DFT results

crystal	space group	system	method	calculated energy band gap [eV]	observed
ThSi2-type yttrium disilicide	-	-	HSE12s	0.00	YSi2 (phase not stated): band gap = 0 eV (metallic, no gap)
ordered HfFeIrAl0.5Ga0.5	P-4m2	1 + 1 superlattice	WC	0.00	-
PdCo2Zr2	Immm	-	BLYP	0.00	-
AlCo2Si2	P-3m1	-	DFT-HSE06	0.00	-
ordered Sn0.5Ge0.5Se2	P2221	2 + 2 superlattice	GW (G₀W₀@r²SCAN)	2.68	-
AlCoBe4	F-43m	-	M08-SO	2.25	-
UAsS	P4/nmm	-	DFT-HSE06	0.00	band gap = 0 eV (a metal, no gap)
LaYMgAl	P4mm	-	DFT-HSE06	0.00	-
ordered Hf1.5Zr1.5Pt2Ni	P-1	2 + 2 superlattice	DFT-HSE06	0.00	-
In2CuAg	P-6m2	-	HSE12	0.00	-
Ta3Te	Pm-3n	-	HSEsol	0.00	-
PbAt2	-	two-dimensional crystal, two layers, turned 180°, At over At	HSE12	2.70	-
AlZn2La2Ca2	R-3m	2 + 2 superlattice	DFT-PBEsol	0.00	-
YBiIn2O6	P-3m1	1 + 1 superlattice	DFT-PBEsol	1.28	-
W2BC2	Imm2	-	optPBE-vdW	0.00	-
ordered Ba0.5Sr0.5CaAg	Amm2	1 + 1 superlattice	DFT-r2SCAN	0.00	-
FeLaGe	P4/nmm	-	DFT (LDA)	0.00	-
HfZrN	P2/m	-	DFT-PBEsol	0.00	-
Ni2CoMn	P4/mmm	-	DFT (LDA)	0.00	-
RbCN	R3m	-	DFT-HSE06	6.64	-
Ni3CoSe2S2	Cmm2	1 + 1 superlattice	DFT-PBEsol	0.00	-
Pb3In3Ir4	P2/c	2 + 2 superlattice	DFT-HSE06	0.00	-
Bi2AuCuSr4	P4/mmm	1 + 1 superlattice	DFT-HSE06	0.18	-
PtNiYB2C	Cmme	1 + 1 superlattice	HISS+SOC	0.00	-